| crystal | space group | case | observed | method | remark | formation enthalpy [eV per atom] |
|---|---|---|---|---|---|---|
| tungsten niobium selenide W2NbSe6 | Cm | - | - | MACE-MPA-0 (machine-learned potential) | doubtful: it includes the strain energy of another functional's geometry | -0.7 |
| molybdenum tin platinum selenide MoSnPt3Se10 | P3m1 | - | - | PET-OMat-S (machine-learned potential) | doubtful: it includes the strain energy of another functional's geometry | -0.3 |
| Zr-Ru-Rh compound Zr6RuRh | I4/mmm | - | - | BLYP | - | -0.4 |
| zirconium scandium carbide ZrScC4 | P6/mmm | - | - | LDA | - | 0.5 |
| Ta2CN | P3m1 | - | - | MACE-MPA-0 (machine-learned potential) | - | -0.5 |
| TiMnCoGa | F-43m | - | - | MACE-MPA-0 (machine-learned potential) | - | -0.4 |
| La-Y-Ag compound LaY3Ag2 | P4/mmm | - | - | BEEF-vdW | - | -0.2 |
| Pb2H3Br | P-3m1 | - | - | HSE06 | doubtful: it includes the strain energy of another functional's geometry | 0.1 |
| Ti-Cr compound Ti3Cr2 | I4/mmm | - | - | SevenNet-l3i5 (machine-learned potential) | - | -0.1 |
| ordered Sc0.6In0.2Ga0.2N | Imm2 | - | - | r2SCAN | - | -1.3 |
| Sr-Ag-Al compound SrAgAl | P-62m | - | - | PBEsol | - | -0.3 |
| mercury sulfide HgS | P6_3/mmc | - | HgS (α (cinnabar), P3121): formation enthalpy -58.2 kJ/mol (298 K) | vdW-DF3-opt1 | - | 0.0 |
| Al7P4Sb3 | R3m | - | - | TPSS | doubtful: it includes the strain energy of another functional's geometry | -0.3 |
| W4GeC2As | P-6m2 | - | - | PBEsol | - | 0.1 |
| Nb-Ta-Pt-Al compound NbTa4PtAl2 | Pm | - | - | rVV10 | - | -0.3 |
| Ni-Fe compound NiFe | P4_2/mmc | input structure in space group P42/mmc | - | LDA | doubtful: it includes the strain energy of another functional's geometry | 0.0 |
| Ni2CuZn | Fm-3m | - | - | LDA | doubtful: it includes the strain energy of another functional's geometry | -0.1 |
| CuCo5Ge3 | P63/mcm | - | - | PET-OMat-S (machine-learned potential) | - | -0.1 |
| Au-Sn compound AuSn | P6/mmm | - | AuSn (P63/mmc): formation enthalpy -0.158 eV per atom (at 273 K, by metal solution calorimetry) | r2SCAN | - | 0.1 |
| Ta2CoB2 | Immm | - | - | r2SCAN | - | -0.7 |
| InScGe2O7 | C2 | - | - | HSE06 | doubtful: it includes the strain energy of another functional's geometry | -2.2 |
| La3Al15Ge5O37 | Cc | - | - | r2SCAN | doubtful: the cell isn't fully relaxed | -2.9 |
| LaPtSbO6 | P312 | - | - | vdW-DF-C09 | doubtful: it includes the strain energy of another functional's geometry | -1.8 |
| CrPd2 | P21/m | - | - | PET-OMat-S (machine-learned potential) | - | 0.0 |
| Co-Ni-Ru-Al compound CoNi4Ru2Al4 | P3m1 | - | - | HSE06 | doubtful: it includes the strain energy of another functional's geometry | -0.4 |
| ordered Hf2IrAs0.75P0.25 | Cm | - | - | LDA | doubtful: it includes the strain energy of another functional's geometry | -1.0 |
| Ni-Ag compound NiAg6 | I4/mmm | - | - | MACE-MPA-0 (machine-learned potential) | doubtful: the cells may differ in a second way, such as a distortion that only some of them made, so their differences needn't come from the stated change | 0.1 |
| SrPdBr6 | R-3 | - | - | PBEsol | - | -1.0 |
| Cd2Hg2STe3 | P3m1 | - | - | PBEsol | - | -0.3 |
| ordered ReSSe0.5Te0.5 | Pm | - | - | r2SCAN+rVV10 | - | -0.3 |
| Ti8CoPd3 | P4/mmm | - | - | PBEsol | - | -0.4 |
| SbNO2Cl6 | Cmmm | - | - | LDA | doubtful: it includes the strain energy of another functional's geometry | -0.6 |